First-principles data

r²SCAN+D3(BJ) predicts that In2Ga2Se3Te (No. 156) (remark: doubtful: it includes the strain energy of another functional's geometry) has a formation energy from the elements of -0.6 eV atom⁻¹. PBE+D3(BJ) predicts that HfPtS4 (P2/m) (+1% biaxial strain in the (100) plane) has a volume per atom of 20 Å³ per atom. DFT (PBE) predicts that AlBiO2Te (I4mm) has a formation energy from the elements of -1.2 eV atom⁻¹. DFT (r2SCAN) predicts that W2MoN3 (No. 71) has a mean density of states in a window of roughly ±0.2 eV centred on EF of 0.584 states/eV per atom. DFT (PBE) predicts that Pb2SnS4 (Ama2) has an a-axis length of 9.945 Å, a unit-cell parameter b of 10.46 Å, a unit-cell parameter c of 7.448 Å, a density of 5.673 g/cm³ and a mean nearest-neighbour distance of 2.567 Å. PET-OMat-S (machine-learned potential) gives Ge3Sn3N8 (No. 166) a formation energy from the elements of 0.2 eV atom⁻¹. DFT (r2SCAN) predicts that calcite-type MnCO3 (+2% biaxial strain in the (10-10) plane, other dimensions held) has a largest single-site spin moment (m_max) of 4.582 μ_B and an average of the two in-plane principal stresses (tension taken as positive) of 4.429 GPa. Measurements on unstrained MnCO3 (calcite, R-3c) find an ordered moment of 5 μB (for Mn). GFN1-xTB (tight binding) predicts that TiO2 (No. 181) (-1% biaxial strain in the (0001) plane) has a reciprocal of the direction-averaged inverse hole effective mass of 2.630 m0, an E(ε) − E(0) of 0.630 meV/atom and an average of the two in-plane principal stresses (tension taken as positive) of -0.592 GPa. In experiments on unstrained TiO2 (anatase, I41/amd), the hole mass is 0.8 m_e (298 K). MACE-MPA-0 (machine-learned potential) predicts that CrPbSTe (R3m) (remark: not the ground state; doubtful: it relaxed to a cell whose proportions differ from the given one's by over 8%) has an incompressibility of 42 GPa. revPBE gives SiGe (No. 166) (+1.5% uniaxial strain along [0001]) a calculated electronic band gap of 0.3 eV. In the lab, Si0.5Ge0.5 (alloy, amorphous) shows an optical gap of 1.45 eV (film, hydrogenated a-Si,Ge:H, about 50 at.% Ge, glow discharge, Tauc plot). SevenNet-l3i5 (machine-learned potential) predicts that Y2GaVO7 (No. 8) (-2.25% uniaxial strain along [010], other dimensions held) has an E(ε) − E(0) of 3.482 meV/atom and a uniaxial stress (+ tensile, − compressive) of -3.295 GPa. PET-OMat-S (machine-learned potential) gives Ba2FeTaO6 (No. 225) a volume per atom of 14 Å³ per atom. DFT (PBE) gives Hg2SSe (No. 115) (remark: doubtful) a volume per atom of 29 Å³ per atom. DFT (PBE) gives a sheet of AlIn4GaTe6 a calculated Eg^dir of 1.476 eV. DFT (PBE) gives B2 RuAl (Pm-3m) a volume per atom of 14 Å³ per atom. Experiment gives it a volume of 13.39 Å³/atom (diffraction). DFT-LDA gives GaAlP2 (No. 156) (+2.4% biaxial strain in the (11-20) plane, other dimensions held) a reciprocal of the direction-averaged inverse hole effective mass of 0.277 m0, an E(ε) − E(0) of 14.94 meV/atom and an average of the two in-plane principal stresses (tension taken as positive) of 4.771 GPa.